Calculated properties

crystal & space group & system & theory & remark & result & experiment \\
\hline
As1 B2 Sb1 & P$\bar{4}$m2, #115 & - & CAM-B3LYP & - & calculated energy gap 4.15 eV & - \\
LaScRh & P4/nmm & - & PBEsol+DMFT & - & largest long-lived d-shell local moment in the paramagnetic state 0.024 μ_B; largest equal-time local magnetic moment of any d shell 1.188 μ_B; quasiparticle mass enhancement 1/Z 1.014 & - \\
Ge2 Ni1 Pt1 Ti2 & R3m, #160 & -1% uniaxial strain along [0001] & DD-r2SCANH & - & calculated minimum direct energy gap 1.592 eV & - \\
Ba1 Ge1 In1 Si2 & Imm2, #44 & - & r2SCAN & - & N(E) within ~0.2 eV of E$_F$ 0.325 states/eV per atom; direction-averaged Drude plasma frequency 4.630 eV; orientation-averaged ρλ product 18.38 10⁻¹⁶ Ω m² & - \\
Al1 B6 Mg2 & R$\bar{3}$m, #166 & - & PBEsol & - & polycrystalline P-wave velocity 10.81 km/s; aggregate shear-wave velocity V$_S$ 6.612 km/s; θ$_D$ from elastic constants 1044 K & - \\
K1 P2 Rb1 Zn2 & P$\bar{3}$m1, #164 & - & SevenNet-0 (machine-learned potential) & without LO-TO splitting & top zone-centre optical mode 234 cm-1 & - \\
Ni1 Si1 & P4/nmm, #129 & - & r2SCAN & - & calculated energy gap 0.00 eV & Ni1 Si1 (Pnma): band gap 0 eV (a metal, no gap) \\
Bi1 Nb1 O5 & P4/n, #85 & - & r2SCAN & - & average electron effective mass 0.46 mₑ & - \\
Sr2ZnO3 & Immm & - & MS-PBEl & - & average electron effective mass 0.40 mₑ & - \\
C1 N3 Ti2 W2 & Pmm2, #25 & - & HSE03 & - & calculated energy gap 0.00 eV & - \\
Ga1 S1 Si1 & R$\bar{3}$m, #166 & - & ωB97X & - & calculated minimum direct energy gap 6.338 eV & - \\
As1 Mg2 Rb2 Sb1 & P4mm, #99 & - & r2SCAN & - & orientationally averaged effective hole mass (harmonic average) 0.563 mₑ & - \\
Au3 Cr2 Ni1 Pd2 & Fmmm, #69 & - & r2SCAN & - & energy relative to the composition-weighted average of CrAu$_2$Pd and CrNi$_2$Pd in their P4/mmm forms 45.19 meV/atom; Poisson's ratio ν$_H$ in the Hill approximation 0.336; polycrystalline P-wave velocity 4.175 km/s; aggregate shear-wave velocity V$_S$ 2.073 km/s; θ$_D$ from elastic constants 278.9 K & - \\
Hf1 Li1 Pb1 Rh1 & F$\bar{4}$3m, #216 & - & HSE06 & doubtful & average electron effective mass 1.86 mₑ & - \\
RuGe2 & C2/m & +0.5% uniaxial strain along [100] & r2SCAN & without LO-TO splitting & top zone-centre optical mode 328 cm-1 & - \\
Cl6 In2 La1 Rb1 & R3, #146 & - & HSE06 & - & calculated minimum direct energy gap 4.593 eV & - \\
Al1 C2 In1 Ti4 & P$\bar{6}$m2, #187 & - & OFR2 & doubtful: it includes the strain energy of another functional's geometry & formation energy -0.80 eV/atom & - \\
Ba1 N3 Ta1 & Cmcm, #63 & - & HSE06 & - & calculated energy gap 1.02 eV & - \\
B1 Ga1 N1 P1 & P3m1, #156 & - & r2SCAN & - & N(E) within ~0.2 eV of E$_F$ 0.110 states/eV per atom & - \\
Ag1 Pt5 & Cmmm, #65 & - & r2SCAN & - & formation energy 0.01 eV/atom & - \\
Cu2 Ir1 Zn3 Zr3 & P$\bar{6}$2m, #189 & - & BEEF-vdW & - & mean atomic volume 16.8 Å³/atom & - \\
Cs4AuBr3 & Cmmm & - & DD-PBE0 & - & calculated minimum direct energy gap 5.326 eV & - \\
Cd1 In1 Ir1 Rh1 & F$\bar{4}$3m, #216 & - & LDA+SOC & - & mean atomic volume 15.7 Å³/atom & - \\
Al3 Co1 Ni1 Ti1 & I4/mmm, #139 & - & r2SCAN & - & mean atomic volume 13.1 Å³/atom & - \\
BaFe2Si2N & I4/mmm & - & r2SCAN+SOC & - & total magnetic moment per atom 0.59 μB per atom & - \\
wurtzite CdTe & P63mc & +1.5% biaxial strain in the (11-20) plane, other dimensions held & PBEsol0 & - & calculated energy gap 1.73 eV & CdTe (P63mc): band gap 1.47 eV (film, UV-Vis absorption) \\
Ca4 Cl5 P1 & C2/m, #12 & - & DD-PBE0 & - & calculated minimum direct energy gap 3.926 eV & - \\
Hg1 Mg2 Se5 Zn2 & R3m, #160 & +3% uniaxial strain along [11-20], other dimensions held & HSE06 & without LO-TO splitting & top zone-centre optical mode 311 cm-1 & - \\
Cd1 N2 Si1 & I$\bar{4}$2d, #122 & +2.4% biaxial strain in the (001) plane & PET-MAD-S 1.6+D3(BJ) (machine-learned potential) & without LO-TO splitting & top zone-centre optical mode 913 cm-1 & - \\
Li1 Sc1 Te2 & P$\bar{3}$m1, #164 & - & HSE06 & - & calculated minimum direct energy gap 2.100 eV; orientationally averaged effective hole mass (harmonic average) 0.286 mₑ & - \\
Cu3 S1 & Cmcm, #63 & - & PBEsol & - & theoretical density 7.270 g/cc; mean nearest-neighbour distance 2.265 Å; a-axis lattice constant 6.911 Å; unit-cell edge length b 5.477 Å; c-axis length 5.376 Å; average Cu-site bond length (2 nearest neighbors) 2.288 Å & - \\
gamma-WO$_3$ & - & - & HSE06 & doubtful & calculated minimum direct energy gap 2.879 eV & smallest direct gap 3.5 eV (direct optical gap, photoelectrochemical) \\